First-principles data

Ge₂Se₃ [R-3m, rhombohedral], P atom occupying a Se lattice site (6-fold site), 1 out of 21 by PBEsol (remark: doubtful: it includes the strain energy of another functional's geometry) → ΔE_sub 0.53 eV
(1 1 0)-oriented Fe₄PtNi surface [Pmmm, orthorhombic], film 4.2 angstroms in thickness by r²SCAN (remark: doubtful) → E_vac − EF 4.64 eV
(0 0 1)-oriented simple cubic Po surface, film 9.9 angstroms in thickness by SOGGA → DOS near EF (about ±0.2 eV) 0.672 states/eV per atom
Mg7Ga4 [P-6m2], neutral Mg interstitial, 33-atom cell by PBEsol → DOS near EF (about ±0.4 eV) 0.334 states/eV per atom
Ga₆As₅Sb [P3m1, trigonal], neutral As vacancy (site 2 of 5), 36-atom supercell, referenced to the pure elements by PBEsol → E_form 2.92 eV
(1 0 0)-oriented BeZn₄S₅ surface [I-4m2, tetragonal], film 3.7 angstroms in thickness by mBEEF → CBM depth below vacuum 2.92 eV
Sr₃PbTe₄ [P4/mmm, tetragonal], neutral Pb vacancy, 32-atom supercell, referenced to the pure elements by PBEsol → E_form 2.67 eV
Zr₃MoRu₂Si₃ [Amm2, orthorhombic] by LDA (remark: doubtful: it includes the strain energy of another functional's geometry) → ΔEf -0.90 eV per atom
(1 1 0)-oriented Ta₄Ru₅Zn surface [P4/mmm, tetragonal], film 6.7 angstroms in thickness by HSE06 → calculated energy gap 0.00 eV
Y2Co3Rh [R-3m] by r²SCAN (remark: not the ground state) → DOS near EF (about ±0.4 eV) 0.660 states/eV per atom, spin polarization near the Fermi level -54.19 %, maximum local spin moment 1.693 μ_B
BaSrLa2F10 [I4/mmm] by HSE06 → mass per unit volume 5.436 g/cm^3, average nearest-neighbor distance ⟨dNN⟩ 2.520 angstrom, a-axis lattice constant 5.748 angstrom, c lattice constant 12.81 angstrom, mean nearest-neighbour (NN) distance of barium for a coordination number of 12 2.835 angstrom, mean nearest-neighbour (NN) distance of strontium for a coordination number of 12 2.789 angstrom
(1 0 0)-oriented Ca₂PtO₄ surface [Pbam, orthorhombic], film 8.6 angstroms in thickness by r2SCAN+rVV10 → E_vac − E_VBM 4.35 eV
ScCr₂Pd₉ [P4/mmm, tetragonal], neutral Pd vacancy (site 3 of 4), 48 atoms per supercell by r²SCAN (remark: not the ground state) → DOS near EF (about ±0.4 eV) 0.974 states/eV per atom, spin polarization near the Fermi level 36.40 %, maximum local spin moment 3.523 μ_B
Ca₂Zn₂In [P4/mbm, tetragonal], neutral O at an interstitial site, 30-atom supercell, referenced to the pure elements by PBEsol (remark: doubtful: a label or description may not fit the structure that was computed) → E_form -3.48 eV
NaZn₂AlSeS₃ [Cm, monoclinic] by LDA → atomic volume 20.9 Å³/atom
epsilon-InSe [P-6m2], Cr substituting for Se (site 1 of 2), 1 in 16 by r2SCAN+rVV10 → total spin magnetic moment of the cell 4 μ_B, maximum local spin moment 4.088 μ_B
cubic BaFeO₃ [Pm-3m, cubic], Sn atom occupying a Fe lattice site, 1 out of 8 by vdW-DF-cx (remark: doubtful: it includes the strain energy of another functional's geometry) → ΔE_sub -0.79 eV
HgZn₃S₃Se [R3m, rhombohedral], neutral Hg antisite on the S site (site 3 of 3), 32-atom supercell, referenced to the pure elements by OFR2 (remark: doubtful: it includes the strain energy of another functional's geometry) → E_form 2.68 eV
(11-20)-oriented CsRhSe₂ surface [P-3m1, trigonal], film 7.7 angstroms in thickness by PBEsol → surface energy σ 0.51 J m-2
tolbachite (CuCl₂), 2D slab, N = 5 layers by rev-vdW-DF2 → energy of cleavage 0.22 J m-2
In₂Ga₆Se₇S, Br atom occupying a Se lattice site (site 1 of 7) in a sheet, 1 out of 14 by HSE06 (remark: doubtful: this method may have relaxed the cell to another structure than the given one) → calculated widest band gap in the vicinity of the Fermi level 1.862 eV
Ca₂MgPd₃As₄ [P-4m2, tetragonal], Au atom occupying a Pd lattice site (4-fold site), 1 out of 12 by HISS → DOS near EF (about ±0.4 eV) 0.278 states/eV per atom
(1 1 0)-oriented HfRhCoGa surface [F-43m, cubic], film 8.6 angstroms in thickness by r²SCAN (remark: doubtful: it includes the strain energy of another functional's geometry) → surface energy σ 2.04 J m-2
Sr2SnF8 [C2/m], Sb substituting for Sn, 1 in 4 by HSE06 → a-axis lattice constant 10.23 angstrom, b lattice parameter 7.735 angstrom, c lattice constant 4.751 angstrom, mean dopant–neighbour distance over the 6 closest atoms 2.034 angstrom, relative change in volume per atom 0.743 %
LiAlSe2 [I-42d], (110) surface, 8.3 Å film by HSEsol → calculated smallest direct gap 3.807 eV; vs experiment: bulk LiAlSe2 (Pna21): band gap 3.6 eV (powder, optical band gap)
(1 0 0)-oriented Rb₂VCl₃F surface [Immm, orthorhombic], film 10.5 angstroms in thickness by BEEF-vdW (remark: not the ground state) → CBM depth below vacuum 2.40 eV
Hf₂Sn₃S₁₀ [P-3m1, trigonal], neutral S vacancy (site 5 of 5), 45-atom supercell, referenced to the pure elements by rVV10 → E_form 1.39 eV
(1 0 1)-oriented Y₅Ru₄Ga surface [P4/mmm, tetragonal], film 13.3 angstroms in thickness by PBEsol → surface energy σ 1.84 J m-2
MgSc₃Au₂ [Pmc2₁, orthorhombic] by PBEsol → DOS near EF (about ±0.4 eV) 0.717 states/eV per atom
HgTe [F-43m], Sb substituting for Hg, 25% Sb by PBEsol (remark: doubtful: two programs disagree under PBEsol) → 589 nm refractive index 2.711, k at 589 nm 1.741
Y2NiGe6 [Amm2] by PBEsol → atomic volume 18.6 Å³/atom
Cu₂Al₂S₃Te [C2, monoclinic], Sb atom occupying a Te lattice site, 1 out of 4 by LDA (remark: doubtful: it includes the strain energy of another functional's geometry) → ΔE_sub 1.44 eV